According to DFT-PBEsol, Pd3AgCu2 in P4/mmm has a ρ_0λ along c of 15.86 10⁻¹⁶ Ω m², a Poisson's ratio (Hill) of 0.389, a speed of sound (longitudinal, polycrystalline) of 4.530 km s⁻¹, an isotropic aggregate V_S of 1.932 km s⁻¹ and a Debye temperature (elastic) of 270.6 K. According to HSE06+D3, ZrTi2Se3H3I3 in Cm, #8 has a highest Gamma-point phonon wavenumber of the calculated cell of 1132 cm⁻¹ and an E_mix (ref. ZrSeHI and TiSeHI, both R3m) of 11.23 meV atom⁻¹. According to HSE06+D3, CH2ClF in P21 (at 1 GPa) has a lowest Γ-point phonon frequency excluding acoustic modes (imaginary reported as negative) of 57.11 cm⁻¹. In experiments on Sc2Sb (P4/nmm), the volume is 23.09 Å³/atom (293 K, diffraction). According to hybrid DFT (HSE06), Sc2Sb in P4/nmm has an average volume per atom of 23.0 Å^3/atom. At the DFT (r2SCAN) level, CoPt8 in I4/mmm, #139 (pressurized to 15 GPa) shows a lowest Γ-point phonon frequency excluding acoustic modes (imaginary reported as negative) of 104.4 cm⁻¹. According to hybrid DFT (HSE06), V4Ge3Sn in R3m, #160 has a calculated VBM–CBM gap of 0.00 eV. At the DFT-PBEsol level, RuRh3Pt4 in P4/mmm, #123 (remark: without LO-TO splitting) shows a top zone-centre optical mode of 212 cm⁻¹. At the PET-MAD-S 1.6+D3(BJ) (machine-learned potential) level, SrCu2Te2 in I4/mmm, #139 shows an average volume per atom of 23.7 Å^3/atom. According to DFT (r2SCAN), CsLiMnTe2 in I-4m2 (-1.6% biaxial strain in the (001) plane) (remark: not the ground state) has a largest atomic spin magnetic moment of 4.540 Bohr magnetons, a strain energy of 2.333 meV atom⁻¹ and an average in-plane stress (tensile positive) of -0.718 GPa. According to LMBJ, CdZn3W4O16 in P2, #3 (at the lattice parameters of MgZn3W4O16) has a calculated minimum direct band gap of 4.197 eV. At the r2SCAN-L level, La2AgAuIn2Ga4 in C2 (-1.6% biaxial strain in the (001) plane) shows a DOS within ~0.2 eV of E_F of 0.320 states/eV per atom. At the MS2 level, AgTl2GaF6 in P-3m1, #164 (remark: doubtful: it includes the strain energy of another functional's geometry) shows a heat of formation of -1.80 eV atom⁻¹. Measurements on SnO2 (P42/mnm) find a band gap of 3.5 eV (approximate). According to DD-PBE0+SOC, SnO2 in Ibam has a calculated minimum direct band gap of 4.328 eV. At the DFT (r2SCAN) level, HfTi3O8 in Pm, #6 (remark: without LO-TO splitting) shows a top zone-centre optical mode of 1005 cm⁻¹. At the MACE-MPA-0 (machine-learned potential) level, CaPdGa6 in P4/mmm shows a lowest Γ-point phonon frequency excluding acoustic modes (imaginary reported as negative) of 39.92 cm⁻¹. At the r2SCAN+rVV10 level, LaPdMnGe2 in I-4m2, #119 (+1% (110) biaxial strain) shows a DOS within ~0.2 eV of E_F of 0.310 states/eV per atom, an electron spin polarization in an energy window around E_F of 11.78 %, a largest atomic spin magnetic moment of 3.985 Bohr magnetons, a strain energy of 2.053 meV atom⁻¹ and an average in-plane stress (tensile positive) of 1.706 GPa. At the DFT (r2SCAN) level, Mg2HfPt3 in P4/mmm, #123 shows a theoretical density of 13.52 g cm⁻³, an average nearest-neighbor distance of 2.776 Å, a lattice parameter a of 3.357 Å, a lattice parameter c of 8.853 Å and a mean Hf-site bond distance (CN = 12) of 2.931 Å. At the hybrid DFT (HSE06) level, SrAu2 in Fd-3m (on the lattice of SrPd2) shows a calculated VBM–CBM gap of 0.00 eV. At the DFT (LDA) level, zincite (ZnO) (-2% (10-10) biaxial strain) shows a strain energy of 5.352 meV atom⁻¹ and an average in-plane stress (tensile positive) of -3.655 GPa. At the DFT (LDA) level, Hf2PtAl3 in Cmmm, #65 shows an average volume per atom of 16.6 Å^3/atom. At the rVV10 level, LaFBr2 in P63/mmc (on the lattice of LaFI2) (remark: without LO-TO splitting) shows a top zone-centre optical mode of 270 cm⁻¹. At the DFT (r2SCAN) level, Sc2RuAl in P4/mmm, #123 (pressurized to 1.5 GPa) shows an average volume per atom of 17.6 Å^3/atom. At the MACE-MPA-0 (machine-learned potential) level, NbCu2 in P6/mmm, #191 shows a stiffness matrix element C44 of 35.48 GPa, a Poisson's ratio (Hill) of 0.351, a speed of sound (longitudinal, polycrystalline) of 5.474 km s⁻¹, an isotropic aggregate V_S of 2.622 km s⁻¹ and a Debye temperature (elastic) of 364.3 K. According to DFT-PBEsol, SnIn in C2/m, #12 (at the lattice parameters of AgIn) has a DOS within ~0.2 eV of E_F of 0.452 states/eV per atom and an avg. Fermi velocity v_F of 14.63 10⁵ m/s.